Simulation summary

We ran DFT (PBE) on a neutral P_{I} center in MgCdPI (P3m1) (biaxial ε∥ = -1%, (0001) plane in the ordered lattice's basis, cell size 36 atoms) (remark: doubtful: the moment doesn't fit the electron count, so bands are partly filled on this k-mesh) and found that its cell spin magnetic moment is 0.916 μB and its largest local magnetic moment (spin contribution) is 0.066 μB. When Ga substituting for Si in CrB-type CaSi (Cmcm) (25% Ga) is calculated with DFT (PBE), the electronic density of states near the Fermi level (within about 0.4 eV) is 0.366 states/eV per atom. We ran PET-OMAD-S (machine-learned potential) on ordered Al0.75Ga0.25Sb (P-43m) and found that its ΔHf is -0.1 eV/atom. When Hf5Zr (P-6m2) is calculated with DFT (PBEsol) (remark: without LO-TO splitting), the highest phonon wavenumber at q = 0 (without LO–TO splitting) is 135 cm-1. We ran DFT-LDA on a sheet of TaAsBr (R3m) (4 layers) and found that its electronic density of states near the Fermi level (within about 0.2 eV) is 0.986 states/eV per atom. When a neutral V_{Cu} center in 3R-CuRhO2 (+3% biaxial (0001) strain, 28-atom supercell, elemental reference states) is calculated with DFT (PBEsol), the energy of formation is 0.7 eV. When Bi2Sb2STe5 (Pm) is calculated with PBE+D3, the calculated VBM–CBM gap is 0.3 eV. We ran DFT (PBEsol) on a neutral V_{Mo} center in KMo3Se3 (P6_3/m) (28-site supercell, all Δμ = 0 relative to the elemental phases) (remark: doubtful) and found that its energy of formation is 2.3 eV. We ran r2SCAN meta-GGA on Ga2Al2P3As (Cm) and found that its lattice constant a is 12.94 Å, its lattice parameter b is 3.902 Å, its lattice constant c is 6.757 Å, its ρ_calc is 3.572 g/cm3, its average distance from each atom to its closest neighbor is 2.375 Å and its conventional unit-cell parameter β is 100.0 degrees. When Hg2TeSe (P-4m2) is calculated with DFT-LDA, the highest Γ-point phonon frequency of the simulation cell is 168.7 cm-1 and the mixing enthalpy with respect to F-43m HgTe and F-43m HgSe is 12.09 meV per atom. When YZnAsO(100) surface (P4/nmm) (thickness t = 5.9 Å) is calculated with HSE06@PBE, the VBM depth below vacuum is 3.9 eV. When ordered Si2.5Ge0.5C2 (Cm) is calculated with r2SCAN meta-GGA (remark: doubtful: it includes the strain energy of another functional's geometry), the mixing enthalpy with respect to Cm Si3C2 and Cm Ge3C2 is 38.68 meV per atom. We ran PBE+D3(BJ) on 1T-Nb2CS2 (P-3m1) and found that its average volume per atom is 15 A^3/atom. When it is measured, the volume is 15.82 Å³/atom (diffraction). We ran DFT (PBE) on ZrSiC2(11-20) surface (P6_3mc) (thickness t = 8.3 Å) and found that its γ_surf is 1.1 J/m2. We ran DFT (PBEsol) on the (110) surface of chalcopyrite CdSnAs2 (I-42d) (8.6 Å film) and found that its VBM depth below vacuum is 4.9 eV. When half-Heusler LiCdAs(110) surface (thickness t = 6.7 Å) is calculated with DFT (PBE), the VBM depth below vacuum is 4.3 eV. We ran r2SCAN+rVV10 on a sheet of In2SeS (R3m) (2 layers) (remark: doubtful) and found that its EA is 4.7 eV. When an Ag_{Pd} center in Pd (Fm-3m) (1 out of 27) is calculated with DFT (PBE), the substitution energy E_sub is 0.0 eV. When the (111) surface of Cs2SnI6 (Fm-3m) (20.0 Å film) is calculated with PBE+D3(BJ), the EA is 5.4 eV. When ordered In0.5Al0.5N (P3m1) is calculated with DFT (PBEsol), the calculated direct band gap is 0.846 eV. As measured, In0.5Al0.5N (alloy, wurtzite, P63mc) has an optical gap of 2.56 eV (film, sputtered on sapphire, degenerate n-type 10^20-10^21 cm-3, Burstein-Moss shifted). We ran DFT (PBE) on Ni2PI (Pmn2_1) and found that its ΔHf is -0.2 eV/atom. We ran DFT (PBEsol) on a neutral Pd vacancy in PdTe2 (P-3m1) (27-atom cell, Te-rich) and found that its energy of formation is 0.6 eV. We ran PW91 on AgS(010) surface (C2/c) (thickness t = 6.4 Å) and found that its γ_surf is 0.8 J/m2. When a F_{N} center (next to 6 Mo) in VMo3N4 (P-3m1) (doped with 25% fluorine and biaxially strained by -1% in the (0001) plane) is calculated with DFT-LDA, the electronic density of states near the Fermi level (within about 0.4 eV) is 0.504 states/eV per atom.